In1 Sc1 Zn1 (#186), (11-20) slab, 8.9 Å thick film by BEEF-vdW => work function φ 4.46 eV
As4 B5 Sb1 (#160), (11-20) slab, 6.9 Å thick film by TASK => E_vac − E_VBM 5.13 eV
Ge8Si5C3 (Cm) by PBEsol => density of states within about 0.4 eV of the Fermi energy 0.154 states/eV per atom
Cd4 Hg1 S1 Te4 (#160), Se_S defect, 1 out of 4 by r2SCAN => substitution energy E_sub -0.09 eV
ScPt2Si2 (P4/nmm), Ni substituting for Si (4-fold site), 1 in 16 by HSE06 => density of states within about 0.4 eV of the Fermi energy 0.371 states/eV per atom
C2 In2 Ti1 V3 (#156) by PBEsol => cell parameter a 3.005 Å, unit-cell parameter c 13.64 Å
Sr2ZnNSb (P21/m), Al substituting for Zn, 1 in 8 by r2SCAN => net spin magnetisation per cell 1 μ_B, largest atomic spin magnetic moment 0.038 μ_B
Al2 Cu1 Ga1 Hf3 Rh2 (#38), (010) slab, 6.2 Å thick film by r2SCAN+SOC (remark: doubtful) => density of states within about 0.2 eV of the Fermi energy 0.796 states/eV per atom
Cd4 Hg4 S5 Se2 Te1 (#8) by Stillinger-Weber (force field) => S-wave velocity of the polycrystalline material 2.048 km s⁻¹, θD^el 227.7 K
Nb1 Ti2 Zn1 (#123), Ta_Nb defect, 1 out of 8 by r2SCAN => density of states within about 0.4 eV of the Fermi energy 0.948 states/eV per atom
Hg1 Mg1 Se2 (#1), Li_Hg defect (site 1 of 2), 1 out of 8 by r2SCAN => cell parameter a 3.989 Å, lattice parameter b 6.648 Å, unit-cell parameter c 8.197 Å, ⟨d⟩ from the doped site to its 3 NNs 2.557 Å, relative change in volume per atom -1.605 %
Mg1 Pt2 Y1 (#123), (110) slab, 9.8 Å thick film by PBEsol => density of states within about 0.2 eV of the Fermi energy 0.361 states/eV per atom
Al1 La2 Pt1 (#160), (11-20) slab, 13.6 Å thick film by optPBE-vdW => density of states within about 0.2 eV of the Fermi energy 0.971 states/eV per atom
K2NiF4-type Ba2SnO4, C_O defect (next to 1 Sn), 1 out of 20 by PBEsol => substitution energy E_sub 8.06 eV
As1 P5 Y6 (#12) by r2SCAN+SOC => density of states within about 0.4 eV of the Fermi energy 0.086 states/eV per atom
Ca5PdAg4 (P4/mmm), (101) surface, 14.1 Å film by r2SCAN => specific surface energy 0.80 J/m2
Ag5 Nb2 Pd3 Pt2 (#8) by HSEsol => density of states within about 0.4 eV of the Fermi energy 0.450 states/eV per atom, mixing energy relative to NbPtPd4 and NbPtAg4 in the Cmmm structure -36.76 meV atom⁻¹
Al2 Pd2 Zn3 (#12) by r2SCAN => density of states within about 0.2 eV of the Fermi energy 0.180 states/eV per atom
Mo1 Ta1 W5 (#42), (100) slab, 7.9 Å thick film by BEEF-vdW => computed electronic band gap 0.00 eV
I6 Li2 Te1 (#148) by HSE12s (remark: doubtful) => harmonic average of the effective mass of holes over crystal directions 1.530 m_0
SrZrO3 (C2/c) by r2SCAN => V/N 15.6 Å3/atom [lab value: SrZrO3 (Pnma): volume 13.79 Å³/atom (diffraction)]
Ag3Sn, (100) film, about 9 Å thick ({11-20} on the underlying hexagonal axes) by N12 (remark: doubtful) => density of states within about 0.2 eV of the Fermi energy 0.457 states/eV per atom
RbICl (Cmcm) by MACE-MPA-0 (machine-learned potential) => V/N 48.9 Å3/atom
Fe1 P1 Zr1 (#62) by r2SCAN => incompressibility 211 GPa